With PBEsol, we obtain for Sc4HfN4 (I4/m) a mean density of states in a window of roughly ±0.4 eV centred on EF of 0.315 states/eV per atom.
With PBEsol, we obtain for a silver-on-lead substitution in Cs2PbCrCl6 (I4/m) (1 out of 4) a mean density of states in a window of roughly ±0.4 eV centred on EF of 0.183 states/eV per atom, a spin polarisation in the vicinity of the Fermi level of 100 %, a net spin magnetization integrated over the cell of 15 Bohr magnetons and a largest atomic spin magnetic moment of 3.326 Bohr magnetons.
Calculations on a neutral antimony vacancy in AuAgSb (F-43m) (24-atom simulation cell) with PBEsol yield a mean density of states in a window of roughly ±0.4 eV centred on EF of 0.352 states/eV per atom.
Calculations on a neutral Mn vacancy (9-fold site) in Mn12Ge5 (R32) (34-atom cell) with r2SCAN+rVV10 yield a mean density of states in a window of roughly ±0.4 eV centred on EF of 0.662 states/eV per atom, a spin polarisation in the vicinity of the Fermi level of -46.49 %, a net spin magnetization integrated over the cell of 80.29 Bohr magnetons and a largest atomic spin magnetic moment of 3.858 Bohr magnetons.
Calculations on Ti4AgGa3 (P4/mmm) with PBEsol yield a mean density of states in a window of roughly ±0.4 eV centred on EF of 0.825 states/eV per atom.
Calculations on Ba2IrMnO6 (Fm-3m) with PBEsol (remark: doubtful: the cells may be in different spin or electronic states, so their differences needn't come from the stated change) yield a mean density of states in a window of roughly ±0.4 eV centred on EF of 0.663 states/eV per atom and a spin polarisation in the vicinity of the Fermi level of 32.14 %.
With LDA, we obtain for a neutral Ca interstitial in Ca3MgIn12 (P4/mmm) (32-atom cell) a mean density of states in a window of roughly ±0.4 eV centred on EF of 0.472 states/eV per atom.
With PBEsol, we obtain for Ga5NAs4 (Imm2) a mean density of states in a window of roughly ±0.4 eV centred on EF of 0.038 states/eV per atom.
Calculations on a phosphorus-on-selenium substitution in Ta2CrS5Se (Cm) (1 out of 4) with r2SCAN+D3(BJ) yield a mean density of states in a window of roughly ±0.4 eV centred on EF of 0.272 states/eV per atom, a spin polarisation in the vicinity of the Fermi level of -89.72 %, a net spin magnetization integrated over the cell of 9 Bohr magnetons and a largest atomic spin magnetic moment of 2.452 Bohr magnetons.
Calculations on a neutral nitrogen vacancy (next to 2 Mo, 1 Ti and 3 Zr) in Zr3TiMo2N6 (P-1) (36-atom simulation cell) with HSE06 yield a mean density of states in a window of roughly ±0.4 eV centred on EF of 0.280 states/eV per atom.
With HSE12s, we obtain for InGa2BAs4 (R3m) a mean density of states in a window of roughly ±0.4 eV centred on EF of 0.026 states/eV per atom.
With HSE06, we obtain for Ag2CuAl2 (Imm2) a mean density of states in a window of roughly ±0.4 eV centred on EF of 0.265 states/eV per atom.
Calculations on a sulfur-on-carbon substitution in MAX-phase Nb2GaC (1 out of 8) with TM yield a mean density of states in a window of roughly ±0.4 eV centred on EF of 0.453 states/eV per atom.
Calculations on Sn4Se3S2 (Cm) with r2SCAN yield a mean density of states in a window of roughly ±0.4 eV centred on EF of 0.391 states/eV per atom and a formation energy referenced to the I4/m phases of Sn4S5 and Sn4Se5 of 4.115 meV/atom.
With r2SCAN, we obtain for Au substituting for Pt in Ca2RhPt3 (R-3m) (1 in 12) a mean density of states in a window of roughly ±0.4 eV centred on EF of 0.514 states/eV per atom.
With mBEEF, we obtain for a neutral native sulfur interstitial in In3GaS4Te2 (Cm) (30-atom simulation cell) a mean density of states in a window of roughly ±0.4 eV centred on EF of 0.015 states/eV per atom.
Calculations on neutral indium on the silver site in Au3Ag2In (P-6m2) (24-atom simulation cell) with PBEsol yield a mean density of states in a window of roughly ±0.4 eV centred on EF of 0.285 states/eV per atom.
Calculations on a gallium-on-zinc substitution in Sr3Pt7Zn2 (C2/m) (1 out of 6) with BEEF-vdW yield a mean density of states in a window of roughly ±0.4 eV centred on EF of 0.445 states/eV per atom.
Calculations on neutral palladium on the magnesium site in Mg3Y3PdGa2 (P31m) (27-atom simulation cell) with r2SCAN+SOC yield a mean density of states in a window of roughly ±0.4 eV centred on EF of 0.730 states/eV per atom.
Calculations on a hafnium-on-scandium substitution in Sc2ZrCo3 (P4/mmm) (1 out of 8) with HSE06 yield a mean density of states in a window of roughly ±0.4 eV centred on EF of 0.379 states/eV per atom, a spin polarisation in the vicinity of the Fermi level of 20.20 %, a net spin magnetization integrated over the cell of 6.238 Bohr magnetons and a largest atomic spin magnetic moment of 1.594 Bohr magnetons.
Calculations on a magnesium-on-niobium substitution in cubic Laves phase NbCr2 (1 out of 8) with r2SCAN+rVV10 yield a mean density of states in a window of roughly ±0.4 eV centred on EF of 0.777 states/eV per atom.
Calculations on Cr substituting for Zr in Zr3O (P6322) (1 in 18) with PBEsol yield a mean density of states in a window of roughly ±0.4 eV centred on EF of 0.717 states/eV per atom, a spin polarisation in the vicinity of the Fermi level of 1.60 %, a net spin magnetization integrated over the cell of 1.477 Bohr magnetons and a largest atomic spin magnetic moment of 2.019 Bohr magnetons.
Calculations on neutral gold on the magnesium site in MgAu2Bi (P4/mmm) (32-atom simulation cell) with MS0 yield a mean density of states in a window of roughly ±0.4 eV centred on EF of 0.343 states/eV per atom.
With r2SCAN, we obtain for a neutral germanium vacancy in Y4Ir7Ge6 (Im-3m) (34-atom simulation cell) a mean density of states in a window of roughly ±0.4 eV centred on EF of 0.442 states/eV per atom.
With HSE06, we obtain for Cr substituting for Ti in TiAu4 (C2/m) (1 in 6) a mean density of states in a window of roughly ±0.4 eV centred on EF of 0.282 states/eV per atom, a spin polarisation in the vicinity of the Fermi level of 10.34 %, a net spin magnetization integrated over the cell of 3.97 Bohr magnetons and a largest atomic spin magnetic moment of 4.134 Bohr magnetons.
With OFR2, we obtain for a scandium-on-silver substitution in L12 Pt3Ag (1 out of 8) a mean density of states in a window of roughly ±0.4 eV centred on EF of 0.831 states/eV per atom.
Calculations on neutral tellurium on the yttrium site (next to 3 Se and 3 Te) in Y8PTe4Se3 (R-3m) (32-atom simulation cell) with r2SCAN yield a mean density of states in a window of roughly ±0.4 eV centred on EF of 0.348 states/eV per atom.
With PBEsol, we obtain for neutral iron on the copper site in Sr3Cu2Fe2As4 (P-3m1) (33-atom simulation cell) a mean density of states in a window of roughly ±0.4 eV centred on EF of 0.639 states/eV per atom, a spin polarisation in the vicinity of the Fermi level of -47.53 %, a net spin magnetization integrated over the cell of 16.08 Bohr magnetons and a largest atomic spin magnetic moment of 2.384 Bohr magnetons.
Calculations on L12 Ni3Al with r2SCAN+rVV10 yield a mean density of states in a window of roughly ±0.4 eV centred on EF of 0.607 states/eV per atom, a spin polarisation in the vicinity of the Fermi level of -50.68 % and a largest atomic spin magnetic moment of 0.346 Bohr magnetons. Experiment gives it an ordered moment of 0.075 μB (cubic Cu3Au type (L1_2), for Ni, magnetisation).
Calculations on a chlorine-on-sulfur substitution (site 2 of 4) in NbW3S4Te4 (Pm) (1 out of 8) with MGGAC yield a mean density of states in a window of roughly ±0.4 eV centred on EF of 0.280 states/eV per atom.
Calculations on SrPd2SnP (Fmm2) with PBEsol yield a mean density of states in a window of roughly ±0.4 eV centred on EF of 0.454 states/eV per atom.
With r2SCAN+rVV10, we obtain for La3Pd4 (P21/m) a mean density of states in a window of roughly ±0.4 eV centred on EF of 0.592 states/eV per atom.